GdAgS2 (space group R-3m) was studied in r²SCAN, where its volume equals 21.7 Å³ per atom. As measured, GdAgS2 (P21) has a volume of 22.65 Å³/atom (diffraction).
TiCu5 intermetallic (space group F-43m) was studied in HSE06, where its formation energy equals 0.05 eV per atom.
Within HISS, HoNiBi intermetallic (space group F-43m) is found to have a calculated band gap of 0.00 eV.
C9H7P3 (space group P-1) (keeping the C9H7As3 lattice) was studied in r2SCAN+D3(BJ), where its calculated smallest direct gap equals 1.185 eV.
Within PBEsol+DMFT, Cu2ZnTiS2Se2 (space group Fmm2) is found to have a largest lasting moment of a d shell in the paramagnet of 0.037 μB and a largest instantaneous moment of a d shell of 1.484 μB.
Sn2Pb2SSe3 (space group P3m1) was studied in r²SCAN, where its hole mass (harmonic mean over directions) equals 0.570 m_e.
Within r2SCAN+D3(BJ), C11H12FIN4O3 (space group P1) is found to have a formation energy of -0.30 eV per atom.
N (space group Immm) (at p = 1.5 GPa) was studied in TASK, where its onset of strong absorption (10 per μm) equals 9.069 eV, its reflectance at 589 nm equals 2.866 %, its refractive index at 589 nm equals 1.408, its extinction coefficient at 589 nm equals 0.000, its refractive index at 193 nm equals 1.516 and its extinction coefficient at 193 nm equals 0.000. Experiment gives N2 (solid) at ambient pressure a refractive index of 1.22 (at 488 nm, 60 K).
Within PBEsol, Cu2CdSnS4 (copper cadmium tin sulfide) (space group Pmm2) (keeping the Cu2CdSnSe4 lattice) is found to have a mean distance to the nearest neighbour of 2.425 Å and a mean distance from the S site to its 4 nearest neighbours of 2.509 Å.
MnPt2 intermetallic (space group I41/amd) was studied in OFR2, where its density of states within about 0.4 eV of the Fermi level equals 0.596 states/eV per atom and its largest spin moment on one atom equals 3.783 μB.
Rb3NaAu2Sb2 (rubidium sodium gold antimonide) (space group Pm) was studied in PBEsol, where its electron effective mass equals 0.33 electron masses.
Ti4CuNi intermetallic (space group P4/mmm) was studied in HISS, where its density of states within about 0.2 eV of the Fermi level equals 0.476 states/eV per atom.
Within PBEsol, Sc2In3Ga2N7 (scandium indium gallium nitride) (space group I4mm) (at p = 6 GPa) is found to have a calculated band gap of 0.00 eV.
FePd3Pt5 (space group Imm2) (no spin) was studied in LDA (remark: doubtful: it includes the strain energy of another functional's geometry), where its energy relative to the ferromagnetic start equals 1180 meV per Fe atom.
Within GW (G₀W₀@HSE06), Pb5S2Se2Te (space group C2/m) (uniaxial strain ∥ [010]: -0.75%) is found to have a calculated band gap of 0.83 eV.
AgAuGeO2 (space group C2/c) was studied in mBJ, where its calculated band gap equals 1.49 eV.